DFT results

According to DFT-PBE, a (110)-oriented Heusler InCo2Fe surface (Fm-3m) (6.2 Å film) has a magnetic moment per atom of 1.32 μB/atom.
According to DFT-PBEsol, N_Se (site 2 of 5) in Zn6SSe5 (P1) (1 in 10) has a cell parameter a of 3.844 Å, a lattice parameter b of 6.368 Å, a unit-cell parameter c of 10.26 Å, a mean dopant-site bond length (CN = 4) of 1.951 Å and a volume change per atom of -5.563 %.
At the SevenNet-l3i5 (machine-learned potential) level, titanium(IV) oxide-II (Pbcn) shows a cell volume per atom of 10.5 A^3/atom. Experimentally, TiO2 (P42/mnm) has a volume of 10.41 Å³/atom (diffraction).
According to DFT-PBE, Co2Fe (P-3m1) has a theoretical energy band gap of 0.00 eV.